Simulation summary

SevenNet-l3i5 (machine-learned potential) run on C15 LuNi2 finished: volume = 14.6 Å³ per atom [measured: volume = 14.81 Å³/atom (diffraction)]
GFN1-xTB (tight binding) run on Mo2Se8TaW (P-6m2, no. 187) (remark: doubtful: it relaxed to a cell whose proportions differ from the given one's by over 8%) finished: volume = 19.3 Å³ per atom
GGA-PBEsol run on GeSe3Sn3Te (Amm2, no. 38) finished: volume = 26.4 Å³ per atom
rigid-ion Morse (force field) run on CaO10Sn4Sr (P1, no. 1) finished: volume = 13.4 Å³ per atom
HSE run on Al5CoNiTa (Pmm2, no. 25) finished: volume = 13.8 Å³ per atom
SevenNet-l3i5 (machine-learned potential) run on Nb4V2Mo3 (P-3m1) finished: volume = 16.4 Å³ per atom
rev-vdW-DF2 run on S3Sc4 (R-3m, no. 166) finished: volume = 18.7 Å³ per atom
GGA-PBEsol run on AlAu2BaSn (P4/nmm, no. 129), at 0.5 GPa finished: volume = 23.7 Å³ per atom
HSE run on AgMn2SbTe4 (I-42m, no. 121) (remark: not the ground state) finished: volume = 34.9 Å³ per atom
GGA-PBEsol run on Rb2Al2PbSn (P4mm) finished: volume = 32.1 Å³ per atom
HSE run on Br2FeI2Li (C2, no. 5), biaxial ε∥ = +0.75%, (001) plane finished: volume = 39.8 Å³ per atom
GAM run on Cu2CdGeTe4 (I-42m), +1% uniaxial strain along [001] finished: volume = 31.7 Å³ per atom
rev-vdW-DF2 run on 2H-NbS2 (P63/mmc), +0.75% biaxial strain in the (0001) plane finished: volume = 19.0 Å³ per atom
DFT-LDA run on GeH2Br2 (C2/m) (remark: doubtful: it relaxed to a cell whose proportions differ from the given one's by over 8%) finished: volume = 20.9 Å³ per atom
GGA-PBEsol run on silicon disulfide (Fd-3m, no. 227) finished: volume = 38.6 Å³ per atom [measured: SiS2 (I-42d): volume = 21.34 Å³/atom (diffraction)]
HSE run on B4VW (Pmmm, no. 47), +1% axial strain in the [100] direction finished: volume = 8.2 Å³ per atom
r²SCAN run on Ba3Ge2O6Sr (P-3m1, no. 164), biaxial ε∥ = +2%, (10-10) plane finished: volume = 19.1 Å³ per atom
GGA-PBEsol run on GeMgZn (P6_3/mmc, no. 194) finished: volume = 18.3 Å³ per atom
GGA-PBEsol run on F4H2K3Lu (C2/m, no. 12) finished: volume = 18.7 Å³ per atom
BEEF-vdW run on CoGa5Sc (P4/mmm, no. 123) finished: volume = 16.4 Å³ per atom
PET-OMAD-S (machine-learned potential) run on TiWO5 (Pmc21) finished: volume = 15.9 Å³ per atom
r²SCAN run on Co2PdSn4 (C2/m, no. 12) finished: volume = 18.5 Å³ per atom
rVV10 run on krypton (Im-3m, no. 229) finished: volume = 42.8 Å³ per atom
r²SCAN run on NiPt2Rh3 (C2/m, no. 12) finished: volume = 13.9 Å³ per atom
r²SCAN run on CoMn2Ni9 (P4/mmm, no. 123) finished: volume = 11.0 Å³ per atom
PET-OMat-S+D3(BJ) (machine-learned potential) run on CsKGe2As2 (P3m1) finished: volume = 28.7 Å³ per atom
r²SCAN run on distrontium iridium tetroxide (P2/m, no. 10) finished: volume = 16.8 Å³ per atom [measured: Sr2IrO4 (I41/acd): volume = 13.89 Å³/atom (diffraction)]
HSE run on CuRu8 (I4/mmm, no. 139) finished: volume = 13.2 Å³ per atom
r²SCAN run on AgCuHgGeSe4 (Ama2), +2.4% uniaxial strain along [100] finished: volume = 25.2 Å³ per atom
MACE-MPA-0 (machine-learned potential) run on Ag3CoSn4 (P-3m1, no. 164) finished: volume = 22.0 Å³ per atom
PET-OMat-S (machine-learned potential) run on ε-Cu3Sn (Pmmn, no. 59) finished: volume = 14.5 Å³ per atom [measured: volume = 14.05 Å³/atom (diffraction)]
GGA-PBEsol run on YCr2Ge2 (I4/mmm) finished: volume = 16.7 Å³ per atom